With r²SCAN, we obtain for the Nd-Hg compound Nd2Hg7 in P-3m1 (remark: 4f moments left out) a magnetic moment of 0.00 μ_B/atom.

Calculations on the (210) surface plane of titanium gold nitride (Ti3AuN) in Pm-3m with GGA-PBEsol yield a surface energy of 2.64 J m-2.

With r²SCAN, we obtain for Y2Mn3RuGe4 in P-4m2 a largest site-resolved magnetic moment of 3.56 μ_B, a J_s of 0.20 T, a Fermi-level spin polarization magnitude of 14 % and an E(lowest non-FM order) − E(FM) of -95 meV per magnetic atom.

With r²SCAN, we obtain for the (301) surface plane of Zr-Pd-Au compound ZrPd4Au4 in I4/mmm (remark: on (301), S nearest to Zr, H to Pd) a dissociation barrier of adsorbed H2S (r2SCAN) of 0.02 eV and a transition-state (TS) energy for H2S splitting at the r2SCAN level of -0.798 eV.

Calculations on the (110) surface plane of Fe-Ga-Al compound Fe6GaAl5 in Cmmm with r²SCAN yield an electron work function of 4.19 eV.

Calculations on CdZnSeS in R3m with HSE06+D3 yield an average volume per atom of 23.3 Å^3/atom.

Calculations on the (110) surface plane of vanadium telluride (V9Te8) in P1 with r²SCAN (remark: may be polar) yield a surface energy of 0.39 J m-2.

With r²SCAN, we obtain for the (121) surface of Pr2Al2Ge in Immm an electron work function of 3.32 eV.

Experiment gives GeMgO3 (Pbca) an optical gap of 5.68 eV (polycrystal, 295 K, diffuse reflectance). Calculations on GeMgO3 ilmenite with DD-r2SCANH with spin-orbit coupling yield a calculated bandgap energy of 7.60 eV.

Calculations on the Li-Pd-Cd-In compound LiPdCdIn in F-43m with r²SCAN yield a calculated bandgap energy of 0.00 eV.

With an estimate of Ce³⁺'s light (r2SCAN+U ΔSCF and a learned potential's force constants), we obtain for CaYO(BO3) in Pnma an estimated ΔE_Stokes(Ce³⁺) of 0.45 eV and an estimated FWHM of each of the two Ce³⁺ emission bands at room temperature of 288 meV.

With r2SCANh, we obtain for cadmium zinc molybdenum oxide (CdZn11Mo12O48) in C2 a calculated bandgap energy of 3.42 eV.

Calculations on AsGa3S3 in Cm with HSE yield a calculated E_g^dir of 1.96 eV and a calculated energy gap including spin-orbit interaction of 1.85 eV.

With r²SCAN, we obtain for the Y-Co-Ni compound YCo3Ni2 in P6/mmm an average volume per atom of 13.6 Å^3/atom.

Calculations on the (021) surface plane of Pd-Pt-Cu compound Pd2PtCu in Cmmm with r²SCAN yield an electron work function of 5.25 eV.

Calculations on the (110) surface of chalcopyrite ZnSiAs2 in I-42d with r²SCAN (remark: on (110), nearest to As and Si) yield a H2 dissociation barrier starting from the gas-phase molecule at the r2SCAN level of 0.83 eV and a transition-state (TS) energy for H2 splitting at the r2SCAN level of 0.83 eV.

With GGA-PBEsol, we obtain for iron cobalt silicide (Fe3Co4Si) in I4/mmm an average volume per atom of 10.8 Å^3/atom.

Calculations on a neutral Ag vacancy in AgHgS in C2/m with r²SCAN yield a vacancy-induced change in total magnetic moment of 0.00 μ_B.

With GGA-PBEsol, we obtain for titanium nitride (Ti3N2) in R-3c a bulk elastic modulus of 244 GPa.

With r2SCAN+U, we obtain for magnesium vanadium oxide (MgV4O8) in Imm2 a mass per unit volume of 4.06 g cm⁻³ and a decomposition energy (negative if stable) of 83 meV per atom.

Calculations on CuPt-ordered GaAs0.5P0.5 with r2SCAN+rVV10 yield a formation energy per atom of -0.47 eV per atom.

With r2SCAN+rVV10, we obtain for the Y-Cd compound YCd3 in Cmcm a formation energy per atom of -0.34 eV per atom.

Calculations on Mg2ZrO4 in Imma with DD-RSH-CAM with spin-orbit coupling yield a calculated bandgap energy of 7.33 eV.

Calculations on the Sm-Cu-Al compound Sm2Cu5Al5 in Pmmm with r²SCAN yield a mass per unit volume of 6.36 g cm⁻³, a decomposition energy (negative if stable) of -14 meV per atom and a DOS at the Fermi level of 0.29 per eV per atom.

Calculations on the (10-10) surface plane of cobalt gallium germanide (Co2Ga2Ge) in P-3m1 (without spin polarization) with r2SCAN+rVV10 yield a surface energy of 1.82 J m-2.

With r²SCAN, we obtain for As32Be15PbSi16 in I-4 a mass per unit volume of 4.26 g cm⁻³, a decomposition energy (negative if stable) of 42 meV per atom and a cohesion energy of 3.78 eV per atom.

With r²SCAN, we obtain for the (100) surface plane of lanthanum tin ruthenium oxide (La17Sn6RuO36) in P1 (remark: may be polar) a surface energy of 0.72 J m-2.

With r2SCAN+rVV10, we obtain for nickel scandium bromide (NiSc7Br12) in R-3 (remark: the magnetic order is undecided) a largest site-resolved magnetic moment of 0.50 μ_B, a J_s of 0.02 T and an E(lowest non-FM order) − E(FM) of 1 meV per magnetic atom.

Calculations on interstitial H in hafnium gallium carbide (Hf3GaC) in Cmcm with r²SCAN yield an interstitial hydrogen binding energy of 0.86 eV, a ΔV on adding one H atom of 0.6 Å3 and a total magnetic moment of the cell with one extra H atom relative to the pristine cell of 0.00 μ_B.

With GGA-PBEsol, we obtain for magnesium zirconium nitride (MgZr5N6) in C2/m a mass per unit volume of 6.75 g cm⁻³, a decomposition energy (negative if stable) of 10 meV per atom and a DOS at the Fermi level of 0.26 per eV per atom.

With r2SCAN+D3, we obtain for BN in Fmm2 a calculated difference between the minimum direct gap and the fundamental band gap of the freestanding monolayer of 0.12 eV, a depth of the highest occupied state below the vacuum level in an isolated layer of 6.03 eV, a vacuum level difference across the freestanding monolayer of 0.00 eV, a calculated band gap increase from bulk to freestanding monolayer of 1.28 eV and a net magnetic moment per unit area of a freestanding monolayer of 0 μB per nm².

Calculations on the Sr-La-Pd compound SrLaPd in Cmcm with r2SCAN+rVV10 yield a bulk elastic modulus of 30 GPa.